Simulation summary

tetragonal Ta-Zr-W compound Ta₃ZrW₂ (space group P4/mmm, #123) by WC => density of states within about 0.2 eV of the Fermi energy 0.979 states/eV per atom
hexagonal mercury oxide (HgO) (space group P6₃mc, #186) by LDA+U => volume per atom 17 Å³/atom [experiment: HgO (Imm2): volume 16.13 Å³/atom (diffraction)]